With DFT-PBEsol, we obtain for GeSi2 (space group I-4m2) a lowest optical phonon frequency at Γ (imaginary shown as negative) of 93.48 cm⁻¹, a lattice thermal conductivity at 300 K, averaged over x, y and z of 60.69 W/mK, a lattice thermal conductivity perpendicular to the c axis at 300 K of 68.18 W/mK and a κl,avg (300 K, no isotope scattering) of 68.49 W/mK.
With DFT-PBEsol, we obtain for Nb3Ir (space group Pm-3n) a Poisson's ratio from the Hill-averaged bulk and shear moduli of 0.303, a longitudinal sound speed in the polycrystalline material of 5.740 km s⁻¹, an aggregate shear-wave velocity VS of 3.051 km s⁻¹ and a Debye temperature from elastic wave velocities of 397.3 K. As measured, Nb3Ir (Pm-3n) has a Debye temperature of 377 K (calorimetric, specific heat).
Calculations on LiAsF6 (space group R-3) with DFT-PBEsol (remark: doubtful: two programs disagree under PBEsol) yield a mean atomic volume of 12.0 Å3/atom.
Calculations on half-Heusler ZnLiN with PBE0 yield a computed bandgap energy of 2.64 eV. Measurements on ZnLiN (F-43m) find a band gap of 1.91 eV (at an unstated temperature).
With rSCAN, we obtain for zinc-blende BeSe (space group F-43m) a mean atomic volume of 17.1 Å3/atom.
With PBE+D3(BJ), we obtain for B3 ZnO (+1% uniaxial strain along [001]) a mean atomic volume of 12.1 Å3/atom. Measurements on unstrained ZnO (P63mc) find a volume of 11.90 Å³/atom (293 K, diffraction).
Calculations on MgCN2 (space group R-3m) with HSE06@PBE yield a computed bandgap energy of 5.04 eV.
Calculations on rock salt LaTe (-4.5% biaxial strain in the (111) plane, other dimensions held) with MACE-MPA-0 (machine-learned potential) yield a lowest optical phonon frequency at Γ (imaginary shown as negative) of 159.6 cm⁻¹.
With DFT-HSE06, we obtain for cubic ZrOS a computed minimum direct band gap of 4.291 eV.
With HSE06@PBE, we obtain for trigonal ZrLi2N2 (space group P-3m1, trigonal) (+2% uniaxial strain along [11-20], other dimensions held) a computed minimum direct band gap of 3.741 eV.
With LDA+SOC, we obtain for antifluorite K2Se a computed bandgap energy of 1.87 eV.
With DFT-PBEsol, we obtain for BN (space group F-43m) (-4.5% biaxial strain in the (001) plane, other dimensions held) (remark: without LO-TO splitting) a highest phonon wavenumber at q = 0 (without LO–TO splitting) of 1173 cm⁻¹. When unstrained BN (zinc blende (cubic), F-43m) is measured, the highest zone-centre phonon is 1056 cm⁻¹ (Raman scattering).